DFT results

We ran DFT-LDA on the (100) facet of orthorhombic Ru3Ir intermetallic (space group Imm2, #44) (5.4-Å-thick slab) and found that its calculated energy gap is 0.0 eV.
We ran r2SCAN+D3(BJ) on HgO (space group C2) and found that its calculated energy gap is 1.4 eV. As measured, HgO (Pnma) has a band gap of 2.2 eV (at an unstated temperature).
When the (001) facet of tetragonal SrAgBi intermetallic (space group P4/nmm, #129) (7.5-Å-thick slab) is calculated with GGA-PBEsol, the calculated energy gap is 0.0 eV.
We ran N12-SX on the (100) tetragonal HgZn2SSe2 surface (space group I-4m2, #119) (8.0-Å-thick slab) and found that its calculated energy gap is 1.9 eV.
We ran HSE06 hybrid DFT on the (001) monoclinic yttrium copper silicide Y3Cu4Si2 surface (space group C2/m, #12) (15.3-Å-thick slab) and found that its calculated energy gap is 0.0 eV.
We ran DFT-LDA on monoclinic Ir8Pt intermetallic (space group C2/m, #12) and found that its calculated energy gap is 0.0 eV.
We ran DFT-LDA on tetragonal AuCuIn intermetallic (space group I4mm, #107) and found that its calculated energy gap is 0.0 eV.
When the (100) tetragonal Cs2SnCl2I2 surface (space group I4/mmm, #139) (11.1-Å-thick slab) is calculated with HSE06 hybrid DFT, the calculated energy gap is 2.9 eV. Measurements on bulk Cs2SnCl2I2 (I4/mmm) find an optical gap of 2.62 eV.
We ran GGA-PBEsol on the (110) surface of Mg3La4Ge (space group P4/mmm) (11.1 Å film) and found that its calculated energy gap is 0.0 eV.
We ran GGA-PBEsol on the (11-20) surface of Cs5CuBi2 (space group R-3m) (12.9 Å film) and found that its calculated energy gap is 0.3 eV.
When the (0001) hexagonal cadmium(II) oxide surface (space group P63/mmc, #194) (9.5-Å-thick slab) is calculated with DFT-LDA, the calculated energy gap is 0.3 eV. In experiments on bulk CdO (Fm-3m), the optical gap is 2.3 eV.
We ran HSE06+D3(BJ) on trigonal Mg2SeI2 (space group P-3m1, #164) and found that its calculated energy gap is 3.3 eV.
We ran HSE06 hybrid DFT on monoclinic SrMg3Hf2Zr2Sb8 (space group C2/m, #12) and found that its calculated energy gap is 0.0 eV.
We ran HSE06 hybrid DFT on TaNb4Si3 (space group I4/mcm) and found that its calculated energy gap is 0.0 eV.
When the (10-10) trigonal chromium iron antimonide CrFe3Sb4 surface (space group P-3m1, #164) (10.2-Å-thick slab) is calculated with HSE06 hybrid DFT, the calculated energy gap is 0.0 eV.
We ran HSE06+D3 on triclinic InClBr2 (space group P1, #1) and found that its calculated energy gap is 4.1 eV.
When the (010) surface of Cd5S2Se2Te (space group Cm) (6.4 Å film) is calculated with HISS, the calculated energy gap is 2.8 eV.
We ran HSE06 hybrid DFT on the (11-20) surface of InBiSe2 (space group R3m) (6.3 Å film) and found that its calculated energy gap is 1.2 eV.
When a (101)-oriented film of Pt4Au intermetallic (around 10 Å thick, {531} surface in the parent cubic setting, substitutional Ni on the outermost Pt sites) is calculated with PBEsol+DMFT, the calculated energy gap is 0.0 eV.
When the (10-10) hexagonal hafnium molybdenum silicide HfMoSi surface (space group P-62m, #189) (18.2-Å-thick slab) is calculated with GGA-PBEsol, the calculated energy gap is 0.0 eV.
We ran GGA-PBEsol on the (10-10) facet of hexagonal ScAgSn intermetallic (space group P63mc, #186) (3.9-Å-thick slab) and found that its calculated energy gap is 0.0 eV.
When a (001)-oriented film of MgScNi intermetallic (slab thickness of about 8 Å, indexed in the ordered cell, Mg atoms nearest the surface replaced with Cd) is calculated with HSE06 hybrid DFT, the calculated energy gap is 0.0 eV.
We ran PBEsol+DMFT on the (10-10) trigonal cobalt gallium germanide Co2Ga2Ge surface (space group P-3m1, #164) (3.4-Å-thick slab) and found that its calculated energy gap is 0.0 eV.
We ran HSE06 hybrid DFT on the (11-20) rhombohedral gold cobalt sulfide AuCoS2 surface (space group R-3m, #166) (10.0-Å-thick slab) and found that its calculated energy gap is 1.3 eV.